{"formula": "hexagonal ScSb", "sg": "P63/mmc, No. 194", "xc": "r2SCAN", "formation energy [eV per atom]": -1.13, "experiment": "ScSb (Fm-3m): formation enthalpy -224 kJ/mol, or -1.161 eV/atom (298 K, direct synthesis calorimetry)"}
{"formula": "LaCo", "sg": "P63/mmc", "xc": "PBEsol+DMFT", "largest paramagnetic-state d-shell local moment at long times [μ_B]": 0.435, "maximum equal-time d-shell moment [μ_B]": 1.472, "m*/m_band": 1.770}
{"formula": "HgBiAs", "sg": "R3m", "xc": "r2SCAN", "remark": "doubtful: it relaxed to a cell whose proportions differ from the given one's by over 8%", "volume per atom [A^3/atom]": 31.7}
{"formula": "Os8AlGa", "sg": "P4/m", "case": "1 + 1 superlattice", "xc": "WC", "density of states within about 0.4 eV of the Fermi energy [states/eV per atom]": 0.960}
{"formula": "A15 V3Pd", "xc": "HSE12", "volume per atom [A^3/atom]": 13.4, "experiment": "volume 13.96 Å³/atom (diffraction)"}
{"formula": "orthorhombic Cu4NiAg", "sg": "Amm2, No. 38", "xc": "vdW-DF-cx", "remark": "doubtful: it includes the strain energy of another functional's geometry", "formation energy [eV per atom]": 0.09}
{"formula": "EuFCl", "sg": "P4/nmm", "xc": "PBEsol", "volume per atom [A^3/atom]": 18.5}
{"formula": "CoSe", "case": "sheet, 2L, parallel orientation, Se eclipsing Se", "xc": "r2SCAN", "density of states within about 0.2 eV of the Fermi energy [states/eV per atom]": 0.857}
{"formula": "SnAsSe3", "case": "sheet", "xc": "rev-vdW-DF2", "formation energy [eV per atom]": -0.17}
{"formula": "Mg3Cd3S2Te4", "sg": "Cm", "xc": "PET-OMat-S (machine-learned potential)", "formation energy [eV per atom]": -0.78}
{"formula": "tetragonal MnCo2Sn", "sg": "P4/mmm, No. 123", "xc": "PBEsol+DMFT", "calculated energy band gap [eV]": 0.00}
{"formula": "orthorhombic CrMoB3", "sg": "Amm2, No. 38", "case": "(1+1) SL", "xc": "MACE-MPA-0 (machine-learned potential)", "formation energy [eV per atom]": -0.40}
{"formula": "orthorhombic ScAlTe3", "sg": "Imm2, No. 44", "case": "(1+1) SL", "xc": "MS1", "remark": "doubtful", "directional harmonic mean hole mass ⟨1/m_h*⟩⁻¹ [m_e]": 4.776}
{"formula": "CsMnBr3", "sg": "P63/mmc", "xc": "PBEsol+DMFT", "remark": "not the ground state", "largest paramagnetic-state d-shell local moment at long times [μ_B]": 4.866, "maximum equal-time d-shell moment [μ_B]": 4.880}
{"formula": "tetragonal RuCoCuGa", "sg": "P4mm, No. 99", "xc": "r2SCAN", "calculated energy band gap [eV]": 0.00}
{"formula": "TaMnO2F4", "sg": "P4/mmm", "case": "1 + 1 superlattice", "xc": "PBEsol", "magnetization M [μB/atom]": 0.48}